First-principles data

SnPbSi₂Ge₄ (I-4, tetragonal), -1% biaxial strain in the (001) plane / DFT-LDA / atomic volume: 23.7 A^3/atom
WMoO₆ (P4cc, tetragonal), -1% biaxial strain in the (001) plane / SevenNet-0 (machine-learned potential) / atomic volume: 14.1 A^3/atom
cubic ZnSe / GGA-PBEsol / atomic volume: 22.4 A^3/atom; vs experiment: volume 22.55 Å³/atom (diffraction)
Ge₂SbInSe₅ (P3m1, trigonal) / rVV10 / atomic volume: 25.9 A^3/atom
AuInSn₂ (P4mm, tetragonal), +1.5% biaxial strain in the (001) plane / GGA-PBEsol / atomic volume: 23.3 A^3/atom
Ta₂N (P-3m1, trigonal) / r²SCAN / atomic volume: 13.4 A^3/atom
zincblende InSb (F-43m, cubic), +2.4% uniaxial strain along [111] / GGA-PBEsol / atomic volume: 35.1 A^3/atom; vs experiment: unstrained InSb (F-43m): volume 33.98 Å³/atom (diffraction)
Lu (P6₃/mmc, hexagonal), +2% biaxial strain in the (0001) plane / r²SCAN / atomic volume: 30.1 A^3/atom; vs experiment: unstrained Lu (P63/mmc): volume 29.50 Å³/atom (diffraction)
MnCoPtNi (Pmm2, orthorhombic) / PET-OMat-S (machine-learned potential) / atomic volume: 12.7 A^3/atom
VZrS2Se2 (P3m1) / PBE+D3(BJ) / atomic volume: 20.3 A^3/atom
calcite-type ScBO₃ (R-3c, rhombohedral) / revTPSS / atomic volume: 10.2 A^3/atom; vs experiment: volume 9.93 Å³/atom (diffraction)
Ir4GeSi3 (R3) / GGA-PBEsol / atomic volume: 13.5 A^3/atom
Ti₃Mo₃Al₂C₄ (P-3m1, trigonal) / SevenNet-l3i5 (machine-learned potential) / atomic volume: 12.8 A^3/atom
hcp Ru (P6₃/mmc, hexagonal), at 6 GPa / GFN1-xTB (tight binding) / atomic volume: 13.7 A^3/atom; vs experiment: Ru (P63/mmc) at ambient pressure: volume 13.57 Å³/atom (diffraction)
rutile NbO₂, at 3 GPa / GGA-PBEsol / atomic volume: 11.5 A^3/atom; vs experiment: NbO2 (I41/a) at ambient pressure: volume 11.71 Å³/atom (diffraction)
ZrSn₂PtS₈ (C2/m, monoclinic) / PET-OMAD-S (machine-learned potential) / atomic volume: 22.1 A^3/atom
Fe₂SnSi (P-6m2, hexagonal) / GGA-PBEsol / atomic volume: 14.7 A^3/atom
Sr₂BiNbO₆ (P4/mmm, tetragonal) / SevenNet-0 (machine-learned potential) / atomic volume: 15.6 A^3/atom
zinc-blende AlP (F-43m), -0.8% biaxial strain in the (001) plane / GFN1-xTB (tight binding) / atomic volume: 21.3 A^3/atom
Be₂Zn₂SeSTe₂ (P3m1, trigonal) / PET-OMat-S (machine-learned potential) / atomic volume: 22.5 A^3/atom
K₂AgCoF₆ (Fm-3m, cubic) / SevenNet-0 (machine-learned potential) / atomic volume: 15.2 A^3/atom
Mg₃SSeTe (Imm2, orthorhombic) / PET-OMat-S (machine-learned potential) / atomic volume: 27.9 A^3/atom
Mg3CdZn2S6 (P3m1) / MACE-MPA-0+D3(BJ) (machine-learned potential) / atomic volume: 21.9 A^3/atom
Nb₃Mo₃C₄ (P4mm, tetragonal), -1.6% biaxial strain in the (001) plane / MACE-MPA-0 (machine-learned potential) / atomic volume: 12.2 A^3/atom